DFT results

[HSE06 hybrid DFT] As2CdLaLi in P3m1, no. 156, -0.75% (0001) biaxial strain: atomic volume = 23.7 Å³/atom
[PET-MAD-S 1.6 (machine-learned potential)] In3S4 in Cmmm: wavenumber of the lowest-lying optical phonon at the Brillouin zone centre (negative if imaginary) = 45.95 cm⁻¹
[r2SCAN meta-GGA] AsHfPTi in P63mc, no. 186: formation energy from the elements = -1.30 eV per atom
[DD-r2SCANH] AlSeCl in Pmmn, at 2 GPa: theoretical E_g^dir = 2.851 eV
[AM05] Ag3CuBr8 in R-3m, at 4 GPa: near-Fermi-level density of states (DOS, window half-width ≈ 0.4 eV) = 0.813 states/eV per atom
[DFT-LDA] 1T-HfTe2: near-Fermi-level density of states (DOS, window half-width ≈ 0.2 eV) = 0.316 states/eV per atom, mean Fermi speed = 5.626 10⁵ m/s
[DFT (PBEsol)] In2NP in R3m, no. 160: atomic volume = 20.2 Å³/atom
[HSE06 hybrid DFT] LiTmS2 in R-3m (remark: doubtful): theoretical E_gap = 2.69 eV
[r2SCAN meta-GGA] Ti5Ga2 in C2/m: near-Fermi-level density of states (DOS, window half-width ≈ 0.2 eV) = 0.813 states/eV per atom
[HSE06 hybrid DFT] PoSc in P63/mmc, no. 194: atomic volume = 27.7 Å³/atom [expt.: volume = 26.50 Å³/atom (diffraction)]
[r2SCAN+rVV10] SnGeO3 in R-3, -1% uniaxial strain along [11-20]: atomic volume = 14.5 Å³/atom
[AM05] Hf2Rh3RuZr2 in Pm, no. 6, Amm2 atomic arrangement with 20% mixed pairs (remark: doubtful: it includes the strain energy of another functional's geometry): energy relative to the Amm2 ordering with 40% unlike pairs = 26.17 meV per atom
[optB88-vdW] kotulskite (PdTe): near-Fermi-level density of states (DOS, window half-width ≈ 0.2 eV) = 0.556 states/eV per atom, mean Fermi speed = 5.432 10⁵ m/s, shear modulus (VRH average) = 20.42 GPa, isotropic Young's modulus in the Voigt–Reuss–Hill (VRH) scheme = 57.04 GPa, stiffness matrix element C11 = 121.0 GPa, stiffness matrix element C12 = 88.55 GPa
[r2SCAN meta-GGA] Cd7S2SeTe4 in R3m, no. 160: ρ = 6.794 g cm⁻³, mean NN distance = 2.898 Å, lattice parameter a = 4.133 Å, length of lattice vector c = 71.41 Å
[r2SCAN+rVV10] NbSi2 in P6/mmm: atomic volume = 14.5 Å³/atom [expt.: NbSi2 (P6222): volume = 14.60 Å³/atom (diffraction)]
[DFT (PBEsol)] IrNi8 in I4/mmm: atomic volume = 10.9 Å³/atom
[DFT-LDA] Cu6GaSb in Pmm2: near-Fermi-level density of states (DOS, window half-width ≈ 0.2 eV) = 0.269 states/eV per atom
[LDA (VWN)] Co6NiRu in Pmm2, no. 25: theoretical E_gap = 0.00 eV
[PBEsol+DMFT] CCo2P2Sr2 in C2/m, no. 12: theoretical E_gap = 0.00 eV
[HSE06 hybrid DFT] Co2CuPd2 in I4mm, no. 107 (remark: doubtful: it includes the strain energy of another functional's geometry): formation energy from the elements = -0.06 eV per atom
[DFT (PBEsol)] CuIn4La2Pd3 in P-4m2, no. 115, same cell size and shape as La2Pd3CuAl4 (remark: doubtful): near-Fermi-level density of states (DOS, window half-width ≈ 0.2 eV) = 0.576 states/eV per atom
[r2SCAN meta-GGA] FeNi2S4 in C2/m, no. 12, same cell size and shape as FeV2S4 (remark: doubtful): B_0 = 81 GPa
[r2SCAN meta-GGA] Ba3Nb2O9Sr in P63/mmc, no. 194, +1% (0001) biaxial strain: theoretical E_g^dir = 3.868 eV
[DFT-LDA] F6PtTa in C2/m, no. 12, -3.6% (100) biaxial strain: near-Fermi-level density of states (DOS, window half-width ≈ 0.2 eV) = 0.469 states/eV per atom, elastic strain energy = 6.940 meV per atom, average in-plane stress (tensile positive) = -2.105 GPa
[TM] CrPd3 in I4/mmm, no. 139, at a pressure of 5 GPa: near-Fermi-level density of states (DOS, window half-width ≈ 0.2 eV) = 1.179 states/eV per atom, spin polarization around the Fermi energy = 46.99 %, maximum spin magnetic moment on a single atom = 2.835 μB
[TM] NTa in P-62m, no. 189 (remark: doubtful: the average over energy may be far from the value at the Fermi level itself, and can even change the other way): near-Fermi-level density of states (DOS, window half-width ≈ 0.2 eV) = 0.095 states/eV per atom
[r2SCAN+D3(BJ)] As2SSe2 in R-3m, no. 166, +2.4% strain applied along the [11-20] axis: atomic volume = 22.2 Å³/atom
[r2SCAN meta-GGA] SiSn in I-4: lattice parameter a = 9.461 Å, length of lattice vector c = 5.995 Å, ρ = 4.543 g cm⁻³, mean NN distance = 2.514 Å
[MACE-MPA-0 (machine-learned potential)] MoTa11 in Cmmm, no. 65: formation energy from the elements = -0.03 eV per atom
[MACE-MPA-0 (machine-learned potential)] face-centered cubic Ru, -1% (111) biaxial strain: elastic strain energy = 6.988 meV per atom, average in-plane stress (tensile positive) = -8.165 GPa
[r2SCAN meta-GGA] Ru3Pt2Ag in Cm, +0.5% biaxial strain in the (001) plane: lattice parameter a = 14.43 Å, b-axis lattice constant = 2.738 Å, length of lattice vector c = 4.777 Å, ρ = 14.96 g cm⁻³, mean NN distance = 2.645 Å, shortest Pt–neighbor distance in the first coordination shell = 2.617 Å
[HSE06 hybrid DFT] MgMo5Se8 in F-43m, no. 216: formation energy from the elements = -0.37 eV per atom